Simulation summary

1. C7H10O5 (P1): r2SCAN+D3(BJ) (remark: doubtful) volume 8 Å³ per atom; vs experimental value: volume = 8.71 Å³/atom (100 K, diffraction)
2. sodium manganese dioxide (P2/c, monoclinic), uniaxial strain ε = -1.5% along [001]: DFT-PBEsol a-axis length 2.831 Å, unit cell dimension b 6.309 Å, lattice parameter c 5.456 Å, density 4.329 g/cc, average distance from each atom to its closest neighbor 2.015 Å, minimum first-shell distance around Mn 1.904 Å; vs experimental value: unstrained NaMnO2 (β, Pmmn): density = 4.2 g/cm³
3. Ta7Ru (Im-3m): MS-B86bl volume 17 Å³ per atom
4. ThCr2Ge2 (I4/mmm, tetragonal), at a pressure of 7.5 GPa: DFT-r2SCAN net magnetization 0.0 μ_B/atom
5. CsK2AsO4 (I-42m, tetragonal): HSE06+BSE lowest direct exciton binding energy 1.201 eV, refractive index n at 589 nm with electron-hole interaction 1.725
6. NaBa4Ta3O12 (Im-3m, cubic): DFT (LDA) effective mass of electrons 0.78 m_0
7. EuAgSeF (P4/nmm, tetragonal): DFT-PBEsol spin polarisation near the Fermi level 98.60 %, largest local spin magnetic moment μ_spin 6.591 Bohr magnetons
8. C12H4F4Cl2Se2 (P-1): r2SCAN+D3(BJ)+SOC (remark: doubtful) hole effective mass (harmonic mean over directions) 1.051 m_0
9. Y4AuAsSe2 (Imma): PET-OMAD-S (machine-learned potential) S-wave velocity of the polycrystalline material 2.233 km s⁻¹, ΘD (elastic) 258.5 K
10. titanium carbide (P-6m2, hexagonal): GFN1-xTB (tight binding) volume 11 Å³ per atom; vs experimental value: TiC (Fm-3m): volume = 10.13 Å³/atom (diffraction)
11. C6H8Ga2O4 (P-1, triclinic): rVV10 Hill-averaged shear modulus GH 10.17 GPa, modulus of elasticity (Hill average) 27.23 GPa, Poisson's ratio (Hill) 0.339
12. RbSc5Te4Se4 (Cm), +3.6% biaxial strain in the (001) plane: DFT-PBEsol calculated bandgap energy 0.6 eV